Computed values

Compound; Symmetry; System; Method; Volume [Å³ per atom]; measured
orthorhombic Ca3Ni2O5; Cmmm; -; PBEsol; 11.5; -
Zn7BeSe7Te; P3m1; -; r2SCAN; 22.8; -
orthorhombic ordered PbHgSe0.5Te1.5; Pmm2; -; PBEsol; 29.0; -
cubic Pd7Ge; Fm-3m; -; OFR2; 14.6; -
HfPd2O6; P-31m; -; MACE-MPA-0+D3(BJ) (machine-learned potential); 11.4; -
tetragonal Pt5Ag4; I4/m; -; r2SCAN; 16.1; -
tetragonal CrNi6Sn; P4/mmm; +2% strain applied along the [001] axis; PBEsol; 11.6; -
fcc aluminum; -; -; vdW-DF-cx; 16.4; volume = 16.60 Å³/atom (diffraction)
CdGaSiN3; Cc; -; r2SCAN; 11.7; -
C4H5N3O2; P1; at 4.5 GPa; rVV10; 7.9; C4H5N3O2 (P1) at ambient pressure: volume = 9.69 Å³/atom (105 K, diffraction)
hexagonal RhCo6Pt; P-6m2; -; PET-OMat-S (machine-learned potential); 11.9; -
tetragonal ordered W1.5Mo0.5CuAl5; P4/mmm; under biaxial strain of -0.5% in the (001) plane; PET-OMat-S (machine-learned potential); 14.7; -
trigonal Pb2In2S3Po2; P-3m1; under biaxial strain of +2.4% in the (0001) plane; rVV10; 29.9; -
trigonal tin ditelluride; P-3m1; -; PBEsol; 30.1; -
n = 3 Ruddlesden–Popper Sr4Ti3O10; -; at a pressure of 3 GPa; rigid-ion Morse (force field); 12.6; -
trigonal ordered GaSi0.5Ge0.5O3; P31m; at a pressure of 12 GPa; HSE06; 11.2; -
monoclinic C4H2N4S4; C2/c; -; LDA; 13.1; volume = 15.05 Å³/atom (291 K, diffraction)
tetragonal Pt4NiCu3; P4/mmm; +3% strain applied along the [100] axis; PET-OMat-S (machine-learned potential); 13.8; -
rhombohedral EuOH; R-3m; -; PBEsol; 13.2; -
monoclinic C4O2S4; P2_1/c; at a pressure of 0.5 GPa; r2SCAN+D3(BJ)-ATM; 16.2; C4O2S4 (P21/c) at ambient pressure: volume = 17.27 Å³/atom (293 K, diffraction)
trigonal ordered In0.875Ga0.125Se0.5S0.5; P3m1; +1.5% strain applied along the [0001] axis; r2SCAN+D3(BJ); 27.7; -
Cu2HgSiS4; I-42m; -; PBEsol; 18.9; -
tetragonal Ni2CuGa; P4/mmm; -; r2SCAN; 11.3; -
hexagonal IrNi5; P-62m; at a pressure of 8 GPa; PBEsol; 10.8; -